Calculated properties

crystal; symmetry; case; functional; result; experimental value
chalcopyrite ZnSnP2; I-42d; -; r2SCAN0; calculated energy gap 2.65 eV; band gap 1.67 eV (295 K, band-to-band photoluminescence)
B1 SrS; -; -; r2SCAN meta-GGA; volume 27.6 Å³/atom; volume 27.26 Å³/atom (diffraction)
cubic Sc2O3; Ia-3, cubic; -; HSE06 hybrid DFT; lattice parameter a 9.823 Å; a = 9.845 Å (cubic)
helvite (Be3Mn4Si3O12S); -; -; vdW-DF3-opt2; "shear modulus of a randomly oriented polycrystal 42.3 GPa; Young's modulus (isotropic average) 113 GPa; ν_iso 0.338; elastic stiffness coefficient c11 159 GPa; elastic stiffness coefficient c12 95.5 GPa; elastic stiffness coefficient c13 95.5 GPa"; -
Ag2MoO4; Fd-3m; -; HSE06 hybrid DFT; formation enthalpy -1.18 eV per atom; formation enthalpy -838.2 kJ/mol (powder, 298.15 K, solution calorimetry)
α-Cr2O3; -; -; HSE06+D3; "lattice parameter a 4.919 Å; cell parameter along the c axis 13.523 Å"; a = 4.95, c = 13.61 Å (D5_1 type (corundum))
Lu5Si3; P63/mcm, hexagonal; -; revPBE; volume 22.9 Å³/atom; volume 22.35 Å³/atom (diffraction)
L21 Ni2MnIn; -; -; revPBE; total magnetic moment per atom 1.08 μB/atom; saturation moment per atom 1.11 μB (L21, spontaneous magnetisation at 4.2 or 5 K)
Rb3Ta2AsS11; Cc, monoclinic; structure from r2SCAN with the rVV10 vdW correction; an optimally tuned hybrid with spin-orbit coupling; calculated energy gap 3.29 eV; optical gap 2.21 eV (powder, electronic absorption spectroscopy)
CaSnO3; Pnma; -; optB86b-vdW; volume 12.5 Å³/atom; volume 12.42 Å³/atom (diffraction)
full-Heusler LiPd2Ge; -; -; r2SCAN meta-GGA; "longitudinal sound speed 4.50 km/s; shear sound velocity 1.95 km/s; Debye temperature T_D 258 K"; Debye temperature 244 K (from the heat capacity's T³ term, on a polycrystal)
K2ReH9; P-62m, hexagonal; r2SCAN-optimized structure; LC-ωPBE; calculated lowest direct bandgap 11.91 eV; -